1. hexagonal Laves phase TaCr2: r2SCAN meta-GGA shear modulus μ 88 GPa, Young modulus 237 GPa
2. CaCdSi2O4(OH)4 in P1: DFT (PBEsol) density ρ 3.72 g/cm³
3. lanthanum nickel chromium oxide La2NiCrO6 in P2_1/c: r2SCAN+U fit to orders magnon bandwidth from energy mapping 68 meV, Curie-Weiss temperature from energy mapping 120 K, spin-wave stiffness D from energy mapping 54 meV Å²
4. chromium ditelluride in Pnnm: r2SCAN meta-GGA formation energy -0.35 eV/atom
5. NaZnSb in P4/nmm: r2SCAN+rVV10 shear modulus μ 16 GPa, Young modulus 42 GPa
6. potassium manganese chromium sulfide KMnCr2S5 in C2/m: r2SCAN meta-GGA volume 19.6 Å³ per atom
7. intermetallic TaCo in Pm-3m: r2SCAN meta-GGA shear modulus μ 101 GPa, Young modulus 263 GPa
8. barium yttrium copper sulfide BaYCuS3 in Cmcm: HSE06 hybrid DFT formation energy -1.94 eV/atom
9. C3H3PN2 in Cm: HSE06 hybrid DFT calculated energy band gap 5.38 eV
10. lutetium tungsten molybdenum oxide Lu4W3Mo3O24 in P1: r2SCAN meta-GGA calculated lowest direct bandgap 3.75 eV
11. ThCo2B2 in I4/mmm: r2SCAN meta-GGA bulk modulus K 180 GPa
12. B3O3N in R3m: DFT (PBE) magnetic moment 0.00 Bohr magnetons per atom
13. L10 AgAu: r2SCAN meta-GGA bulk modulus K 128 GPa
14. SrCrO4 in P6222: r2SCAN meta-GGA density ρ 3.07 g/cm³, energy relative to competing phases 31 meV per atom, energy of cohesion 5.30 eV/atom; vs experiment: SrCrO4 (monoclinic, P21/c): density 3.895 g/cm³ (288 K)
15. scandium cobalt silicide Sc2Co3Si in R-3m: r2SCAN meta-GGA volume 13.7 Å³ per atom; vs experiment: Sc2Co3Si (P63/mmc): volume 13.96 Å³/atom (diffraction)
16. intermetallic TbNi2Al5 in Immm: r2SCAN meta-GGA shear modulus μ 68 GPa, Young modulus 169 GPa
17. intermetallic Re2Ga in I4/mmm: DFT (PBE) formation energy 0.01 eV/atom
18. vanadium chromium phosphide V2CrP3 in P6_322: DFT (PBEsol) magnetic moment 0.00 Bohr magnetons per atom
19. intermetallic RuOsIr2 in R-3: r2SCAN, at 300 K with vibrations phonon-corrected volume V at 300 K from the r2SCAN meta-GGA 14.06 Å³ per atom
20. HfTaRu2 in Fm-3m, no spin: DFT (PBE) formation energy -0.52 eV/atom
21. grumiplucite (Bi2HgS4) in C2/m: HSE06 hybrid DFT calculated energy band gap 1.90 eV; vs experiment: band gap 1.41 eV (powder, diffuse reflectance)
22. Ba2BC2N2(CN) in Cm: r2SCAN meta-GGA volume 19.9 Å³ per atom
23. MnB2O4 in C2/c, double counting: following, kelvin: 600: PBEsol+DMFT at 600 K smaller of the magnetic-ion shares of the valence and conduction band edge states in DMFT, taken as 0 when no gap exists or a wide band sets it 70 %, average long-lived magnetic moment of the Mn atoms from DMFT 4.9 Bohr magnetons
24. manganese disulphide in P2_1/c: r2SCAN meta-GGA density ρ 4.87 g/cm³, energy relative to competing phases 237 meV per atom, energy of cohesion 3.59 eV/atom; vs experiment: MnS2 (hauerite (pyrite type), Pa-3): density 3.463 g/cm³ (natural mineral, specific gravity)
25. cesium yttrium zinc fluoride CsYZnF6 in Imma: r2SCAN meta-GGA density ρ 3.98 g/cm³, energy relative to competing phases 53 meV per atom, energy of cohesion 4.77 eV/atom
26. lithium beryllium arsenide LiBeAs in P4/nmm: HSE06 hybrid DFT volume 14.3 Å³ per atom; vs experiment: volume 14.57 Å³/atom (diffraction)
27. beryllium hafnium fluoride BeHfF6 in Fm-3m: PBE0 formation energy -3.63 eV/atom
28. Na2Te in Fm-3m: HSE06 hybrid DFT calculated lowest direct bandgap 2.93 eV, calculated band gap with SOC 2.67 eV
29. Ac2TeSeF2 in P4/nmm: r2SCAN+rVV10 magnetic moment 0.00 Bohr magnetons per atom
30. intermetallic MgTiAu2 in Fm-3m: r2SCAN meta-GGA formation energy -0.50 eV/atom
31. barium copper tin sulfide in Ama2: r2SCAN+rVV10 density ρ 4.61 g/cm³, energy relative to competing phases -7 meV per atom, energy of cohesion 4.26 eV/atom; vs experiment: BaCu2SnS4 (trigonal, P31): density 4.574 g/cm³ (single crystal, calculated from X-ray cell)
32. 2H-tungsten(IV) telluride: r2SCAN+D4 formation energy -0.07 eV/atom; vs experiment: WTe2 (Pmn21): formation enthalpy -0.131 eV/atom (single crystal, 298.15 K, fluorine combustion calorimetry)